DFT results

Formula; Space group; Case; Functional; Remark; Result; measured
Ga2Se2Te; R3m; keeping the Sb2Se2Te lattice; MS2; -; computed energy gap 0.0 eV; -
Hf2LaNaO6; Pmm2; -; LDA; doubtful: it includes the strain energy of another functional's geometry; enthalpy of formation -3.5 eV atom⁻¹; -
NbO3Pb; Pm-3m; -; PBEsol; -; bulk modulus K 200 GPa; -
Pb2HfNbO6; P4/mmm; -; PBE; -; enthalpy of formation -2.3 eV atom⁻¹; -
AlB3N2P2; -; two-dimensional (2D) nanosheet, under an in-plane biaxial strain of +1.5%; PET-OMat-S (machine-learned potential); -; "E_strain 5.979 meV per atom; mean in-plane stress (σxx + σyy)/2 (negative in compression) 3.043 N/m"; -
Co3Fe4Pd; P4/mmm; P4/mmm ordering, 33% unlike pairs; LDA; -; net magnetization 2.0 μB/atom; -
Ge8S3Se5; C2/m; at 1.5 GPa; PBEsol; -; computed energy gap 0.0 eV; -
zinc-blende GaP; F-43m; -; PBE0@PBE; -; computed direct band gap 3.151 eV; smallest direct gap 2.8 eV
Ta4HfNbC2N4; P3m1; -; MACE-MPA-0 (machine-learned potential); without LO-TO splitting; top zone-centre optical mode 485 cm-1; -
low-temperature 2H-BaMnO3; -; -0.5% strain applied along the [0001] axis; PBEsol; -; "maximum site-projected spin moment 2.695 μ_B; E_strain 0.316 meV per atom; stress along the uniaxial loading direction (positive for tension) -1.093 GPa"; BaMnO3 (P63cm): ordered moment 1.31 μB (for Mn, at 1.7 K, by neutron diffraction, on a powder)
MgZnSi2N4; Pc; -; r2SCAN+rVV10; -; reciprocal of the direction-averaged inverse hole effective mass 1.127 m₀; -
α′-CoFe; -; -; r2SCAN+rVV10; -; average volume per atom 11 Å³/atom; volume 11.66 Å³/atom (diffraction)
Al9NbTaTi; Fmm2; -; revTPSS; -; average DOS within approximately ±0.4 eV of the Fermi level 0.266 states/eV per atom; -
As2BaPd2; C2/m; keeping the BaNi2As2 lattice; PBE; -; "average nearest-neighbor distance 2.672 Å; mean Pd-site bond distance (CN = 4) 2.513 Å"; -
BLiO4Si; I-4; -; r²SCAN; -; average volume per atom 9 Å³/atom; volume 9.29 Å³/atom (diffraction)
ordered Ga0.6Al0.4N; I-4m2; uniaxial ε_[001] = +1.5%, ε⊥ = 0; PBE; -; computed energy gap 2.2 eV; Ga0.6Al0.4N (alloy, wurtzite, P63mc): band gap 4.22 eV (film, 295 K, optical transmission)
MoSSe3Ta; P3m1; (0001) plane strained biaxially by +0.5%; PBE+D3(BJ); -; "average DOS within approximately ±0.2 eV of the Fermi level 0.442 states/eV per atom; E_strain 0.615 meV per atom; avg. in-plane stress (+ = tension) 1.122 GPa"; -
BN2Sb; P-6m2; keeping the AlBN2 lattice; rev-vdW-DF2; doubtful; average Fermi velocity 3.241 10⁵ m/s; -
AuNi2SbO4; P2/m; -; PBEsol; doubtful; enthalpy of formation -0.6 eV atom⁻¹; -
Ba2H3Hf2N3; P-4m2; -; LAK; -; electron effective mass m* 0.42 m₀; -
CS2Ti2; I4/mmm; (001) plane strained biaxially by +0.5%; optB88-vdW; -; computed energy gap 0.0 eV; -
hcp Cu; -; -; PET-MAD-S 1.6 (machine-learned potential); -; average volume per atom 11 Å³/atom; Cu (Fm-3m): volume 11.58 Å³/atom (diffraction)
CInMgZr; P-6m2; -; rev-vdW-DF2; doubtful: it includes the strain energy of another functional's geometry; enthalpy of formation -0.3 eV atom⁻¹; -
ordered W0.375Mo0.625; C2/m; sheared by +4.5% between the [001] and [010] axes; PBEsol; -; "average nearest-neighbor distance 2.686 Å; shortest W–neighbor distance in the first coordination shell 2.687 Å; maximum first-shell bond length around tungsten 2.755 Å"; -
Ga2N5Sc2Y; R-3m; -; MACE-MPA-0 (machine-learned potential); -; bulk modulus K 182 GPa; -
Ge4NiPd2Pt; Pm; (001) plane strained biaxially by -1.6%; PBEsol; -; "maximum first-shell bond length around platinum 2.960 Å; (001) out-of-plane strain 1.969 %"; -
O3PbTi; P4mm; (100) plane strained biaxially by +2.4%; WC; -; average volume per atom 13 Å³/atom; unstrained O3PbTi (P4mm): volume 12.66 Å³/atom (90 K, diffraction)
AgCu3O2; R-3m; -; PBEsol; -; "elastic stiffness c13 85.08 GPa; elastic stiffness c33 110.1 GPa; elastic stiffness c44 6.16 GPa; isotropic Poisson ratio (VRH) 0.443; polycrystalline P-wave velocity 3.940 km/s; transverse sound velocity vt of the polycrystalline aggregate 1.265 km/s"; -
Cd4Mg2Se7Zn; R3m; +3% strain applied along the [0001] axis; PBEsol; -; mean lateral strain ε_lat -0.892 %; -
GeS; -; two-dimensional (2D) nanosheet, keeping the GeSe lattice; MACE-MPA-0 (machine-learned potential); doubtful: it relaxed to a cell whose proportions differ from the given one's by over 8%; minimum optical phonon frequency ω_min at the Γ point (imaginary modes negative) 77.41 cm-1; -
ErNbO4; I-4m2; -; MACE-MPA-0 (machine-learned potential); -; minimum optical phonon frequency ω_min at the Γ point (imaginary modes negative) -136.1 cm-1; -
ordered Pb3HgS1.5Se2.5; Pm; -; PET-OMAD-S (machine-learned potential); -; bulk modulus K 33 GPa; -